Within rVV10, Nb₂HfC₂ (R3̄m, rhombohedral) is found to have a density of states within about 0.2 eV of the Fermi level of 0.283 states/eV per atom. MoZrSe₃Te (P3m1, trigonal) was studied in TPSS, where its density of states within about 0.2 eV of the Fermi level equals 0.403 states/eV per atom. Zr₂N₂Te (P6₃/mmc, hexagonal) (-1% biaxial strain parallel to (0001)) was studied in DFT-LDA, where its density of states within about 0.2 eV of the Fermi level equals 0.122 states/eV per atom. Within DFT-LDA, VSe (P63/mmc) (-2.4% biaxial strain in the (0001) plane, other dimensions held) (remark: not the ground state) is found to have a density of states within about 0.2 eV of the Fermi level of 1.256 states/eV per atom, a mean Fermi velocity of 2.121 10⁵ m/s, a spin polarisation near the Fermi level of 38.55 %, a largest spin moment on one atom of 1.367 μB, an energy relative to the unstrained cell of 7.318 meV/atom and a mean in-plane stress, positive in tension of -2.183 GPa. Within HISS, MoHf₂Si₆ (C222, orthorhombic) is found to have a density of states within about 0.2 eV of the Fermi level of 0.183 states/eV per atom. Within mBEEF, Ba2Au2CoO2Se2 (I4/mmm) (on the lattice of Ba2Ag2CoO2Se2) is found to have a density of states within about 0.2 eV of the Fermi level of 0.248 states/eV per atom, a spin polarisation near the Fermi level of -78.94 % and a largest spin moment on one atom of 2.375 μB. Within DFT-LDA, RuScBa₂O₆ (Fm3̄m, cubic) (remark: not the ground state) is found to have a density of states within about 0.2 eV of the Fermi level of 0.503 states/eV per atom, a spin polarisation near the Fermi level of 25.37 % and a largest spin moment on one atom of 1.155 μB. In experiments on it, the ordered moment is 2.04 μB (for Ru, 3 K, neutron powder diffraction). Within DFT-LDA, Pd₂LaCaSb₂ (P3̄m1, trigonal) is found to have a density of states within about 0.2 eV of the Fermi level of 0.535 states/eV per atom. Within DFT-LDA, MnP-type NiSi (+2% biaxial strain parallel to (100)) is found to have a density of states within about 0.2 eV of the Fermi level of 0.257 states/eV per atom and a mean in-plane stress, positive in tension of 5.443 GPa. Within r2SCAN+SOC, PdPtNi₂V₂ (Pmm2, orthorhombic) (-1.5% biaxial strain parallel to (100)) is found to have a density of states within about 0.2 eV of the Fermi level of 0.806 states/eV per atom, an energy relative to the unstrained cell of 7.184 meV/atom and a mean in-plane stress, positive in tension of -5.796 GPa. Within rSCAN, Cu₃Ta (P4/mmm, tetragonal) is found to have a density of states within about 0.2 eV of the Fermi level of 0.613 states/eV per atom and a mean Fermi velocity of 4.991 10⁵ m/s. Within HSE06 hybrid DFT, ordered Sn₀.₂₅Si₀.₂₅Ge₀.₅ (P3m1, trigonal) (pressure: 1.5 GPa) is found to have a density of states within about 0.2 eV of the Fermi level of 0.013 states/eV per atom. Within HSE06 hybrid DFT, Ru₂Si (Fm3̄m, cubic) (pressure: 8 GPa) is found to have a density of states within about 0.2 eV of the Fermi level of 0.780 states/eV per atom and a mean Fermi velocity of 6.280 10⁵ m/s. Within DFT (PBEsol), Al₃V (Pm3̄m, cubic) (pressure: 12 GPa) is found to have a density of states within about 0.2 eV of the Fermi level of 0.691 states/eV per atom and a mean Fermi velocity of 4.080 10⁵ m/s. Within OFR2, Nb2Mn (I4/mcm) is found to have a density of states within about 0.2 eV of the Fermi level of 1.061 states/eV per atom, a spin polarisation near the Fermi level of -3.02 % and a largest spin moment on one atom of 1.374 μB. Ag₈Mo (I4/mmm, tetragonal) was studied in HSE06 hybrid DFT, where its density of states within about 0.2 eV of the Fermi level equals 0.268 states/eV per atom, its spin polarisation near the Fermi level equals -22.35 % and its largest spin moment on one atom equals 3.436 μB.